Task: estimate the r2SCAN+rVV10 result for inverse trirutile Cr2WO6 (P42/mnm).
Answer: cell volume per atom 10.3 Å^3/atom
Experimentally, Cr2WO6 (P42/mnm) has a volume of 10.28 Å³/atom (diffraction).

Q: What does r2SCAN+U+rVV10 give for monoclinic YMnO3 (P21/c)?
A: The cell volume per atom is 10.9 Å^3/atom.
In the lab, YMnO3 (P63cm) shows a volume of 12.49 Å³/atom (diffraction).

Q: What does r2SCAN+rVV10 give for monoclinic Cs6Fe4O9 (C2)?
A: The cell volume per atom is 20.4 Å^3/atom.

Q: What does r2SCAN give for CaU4O13 (P-1) (no spin)?
A: The cell volume per atom is 14.8 Å^3/atom.

Task: estimate the HSE06 result for tetragonal Cs2PdI2Cl4 (I4/mmm).
Answer: cell volume per atom 35.0 Å^3/atom
Experiment gives Cs2PdI2Cl4 (I4/mmm) a volume of 33.15 Å³/atom (diffraction).

Task: estimate the r2SCAN result for orthorhombic ThPaO2Cl5 (Cmcm) (no spin).
Answer: cell volume per atom 28.5 Å^3/atom

Q: What does PBE give for hexagonal Zr2Fe3Si (P63/mmc)?
A: The cell volume per atom is 14.4 Å^3/atom.

Q: What does PBE give for RaWO4 (I41/a)?
A: The cell volume per atom is 18.5 Å^3/atom.

Task: estimate the r2SCAN result for orthorhombic Tl2LuF5 (Cmcm).
Answer: cell volume per atom 17.9 Å^3/atom

Q: What does r2SCAN give for monoclinic SrLaMgRuO6 (Pc)?
A: The cell volume per atom is 12.2 Å^3/atom.

Q: What does r2SCAN+U give for monoclinic NiVO(PO4) (C2/c)?
A: The cell volume per atom is 10.9 Å^3/atom.

Task: estimate the HSE06 result for zircon ThGeO4.
Answer: cell volume per atom 14.3 Å^3/atom
Experimentally, it has a volume of 14.24 Å³/atom (diffraction).